Computed values

When Ni4SnSi3 in #146 is calculated with RPBE, the density of states within about 0.2 eV of the Fermi level is 0.460 states/eV per atom.

We ran r²SCAN on K2Br3 in #167 (at p = 2 GPa) and found that its volume is 31 Å³ per atom.

We ran GGA-PBEsol on Y2O3 in R-3c (-0.75% biaxial strain in the (0001) plane) and found that its mean electron effective mass is 0.47 electron masses.

We ran LDA+U on Cu3TaAs2I2 in #35 and found that its volume is 23 Å³ per atom.

When rock-salt ScN is calculated with GGA-PBEsol, the volume is 11 Å³ per atom. Experiment gives it a volume of 10.94 Å³/atom (diffraction).

When Zn4SeTe3 in #156 is calculated with GGA-PBE, the density is 5.353 g/cm³, the mean distance to the nearest neighbour is 2.602 Å, the lattice constant a is 4.289 Å, the lattice constant c is 14.08 Å and the mean distance from the Zn site to its 4 nearest neighbours is 2.632 Å.

We ran r²SCAN on xenotime YPO4 in #141 and found that its lowest optical phonon at the zone centre (negative if imaginary) is 116.4 cm⁻¹.

We ran GGA-PBEsol on GaAl6N7 in #160 (at p = 10 GPa) and found that its hole mass (harmonic mean over directions) is 0.735 m_e.

When MgTlH3 in #221 is calculated with HSE06@PBE, the theoretical band gap is 1.4 eV.

We ran r²SCAN on ZrTiSn2 in #31 and found that its longest distance from Zr to its first shell of neighbours is 3.272 Å.

When hcp Ag (starting from hexagonal close packing) is calculated with GGA-PBEsol, the density is 10.75 g/cm³, the mean distance to the nearest neighbour is 2.867 Å, the lattice constant a is 2.867 Å, the lattice constant c is 4.684 Å and the shortest distance from Ag to another atom is 2.867 Å. Measurements on it find a = 2.93, c = 4.79 Å (diffraction). Measurements on Ag (Fm-3m) find a density of 10.5 g/cm³ (bulk).

We ran rSCAN on WRu2 in #227 (remark: doubtful: it includes the strain energy of another functional's geometry) and found that its formation energy is 0.4 eV per atom.

When cubic perovskite CaZrO3 is calculated with GGA-PBE, the Poisson's ratio (Hill average) is 0.268, the longitudinal speed of sound in a polycrystal is 8.026 km/s, the transverse speed of sound in a polycrystal is 4.516 km/s and the elastic Debye temperature is 616.3 K.

We ran MACE-MPA-0 (machine-learned potential) on Zn2SeTe in P2 (-1.2% biaxial strain in the (100) plane) and found that its volume is 24 Å³ per atom.

We ran GGA-PBEsol on a sheet of WSSe (under an in-plane biaxial strain of -1%) and found that its ionization potential is 5.3 eV.

When Ge3Si8C in Cm (-4.5% uniaxial strain along [100], other dimensions held) is calculated with GFN1-xTB (tight binding), the theoretical band gap is 0.0 eV.

We ran GGA-PBEsol on Li2NaGa2 in I4/mmm and found that its volume is 21 Å³ per atom.

When La2WO6 in I-42m (-2% biaxial strain in the (001) plane) is calculated with HSE06@PBE, the theoretical band gap is 5.8 eV.

When VBr2 in #164 is calculated with GGA-PBEsol (remark: not the ground state), the net magnetic moment is 1.0 μB per atom.

We ran PET-OMat-S (machine-learned potential) on Ca4GeBr4 in #215 and found that its lowest optical phonon at the zone centre (negative if imaginary) is 45.42 cm⁻¹.

When half-Heusler YPtBi (+0.8% [001] uniaxial strain) is calculated with PW91, the lowest optical phonon at the zone centre (negative if imaginary) is 106.6 cm⁻¹.

When MnFe2 in #69 (-1.5% equibiaxial strain in (001)) is calculated with PET-OMat-S (machine-learned potential), the volume is 11 Å³ per atom.

When NiAs-type PtBi is calculated with GGA-PBE, the volume is 24 Å³ per atom. Measurements on PtBi (P63/mmc) find a volume of 22.13 Å³/atom (diffraction).

When BiRuO3 in R3c is calculated with GGA-PBEsol, the density of states within about 0.2 eV of the Fermi level is 0.680 states/eV per atom.